C6H13Cl2Fe2NO11 (Cc): theory against experiment

Volume: calculated: r2SCAN+U+rVV10 11.14 Å³/atom | expt.: 11.45 Å³/atom (100 K, diffraction)